Bi3SbSe6 (Pm, #6) by PET-MAD-S 1.6+D3(BJ) (machine-learned potential) → bulk elastic modulus 35 GPa
Lu2S2Te (Immm, #71) by PET-OMat-S (machine-learned potential) → bulk elastic modulus 49 GPa
LaYMn2Co2P4 (C222) by PBEsol → bulk elastic modulus 138 GPa
MgAg2SnS4 (P-42m) by PBEsol → bulk elastic modulus 61 GPa
titanium vanadium germanide TiVGe (I4/mmm, #139) by PBEsol → bulk elastic modulus 163 GPa
Fe-Ru-Al compound FeRuAl4 (Cmmm, #65) by PET-OMAD-S (machine-learned potential) → bulk elastic modulus 157 GPa
CN2TaZr2 (I4mm, #107) by PBEsol → bulk elastic modulus 281 GPa
CdInPTe (R3m, #160) by PET-OMAD-S (machine-learned potential) → bulk elastic modulus 51 GPa
Cd2GeSiAs2P2 (C2) by PBEsol → bulk elastic modulus 70 GPa
AgAs2Ga3S2 (P-4m2, #115) by PBEsol → bulk elastic modulus 70 GPa
Mg-Hf-Ga compound MgHfGa2 (P4/mmm, #123) by SOGGA → bulk elastic modulus 98 GPa
Hg-Sn compound Hg7Sn (Fm-3m, #225) by HSE06 → bulk elastic modulus 28 GPa
Mo-Ta-Nb-W compound MoTaNb2W4 (C2/m, #12) by PBEsol → bulk elastic modulus 268 GPa
lead iron sulfide PbFe2S4 (I4/m, #87) by PBEsol → bulk elastic modulus 33 GPa
CO3Sr (R3m, #160) by PBEsol → bulk elastic modulus 56 GPa [measured: CO3Sr (Pnma): bulk modulus = 64 GPa (Brillouin scattering)]
copper indium nitride Cu2InN (R-3m, #166) by SevenNet-l3i5 (machine-learned potential) → bulk elastic modulus 99 GPa
BaHIO (P6_3mc, #186) by PBEsol → bulk elastic modulus 28 GPa
Rh-Co compound Rh7Co (Fm-3m, #225) by HSE06 (remark: not the ground state) → bulk elastic modulus 262 GPa
silver antimonide Ag2Sb (C2/c, #15) by SevenNet-l3i5 (machine-learned potential) (remark: doubtful: it relaxed to a cell whose proportions differ from the given one's by over 8%) → bulk elastic modulus 69 GPa
Hf3In3Al2 (P-62m) by HSE06 → bulk elastic modulus 99 GPa
zirconium titanium nitride Zr2TiN3 (Immm, #71) by PBEsol → bulk elastic modulus 271 GPa
SrHfP2 (R-3m) by PET-MAD-S 1.6 (machine-learned potential) → bulk elastic modulus 84 GPa
InGeBiS (P3m1) by rev-vdW-DF2 → bulk elastic modulus 31 GPa
As3Ge2PZn2 (C2, #5) by PBEsol → bulk elastic modulus 72 GPa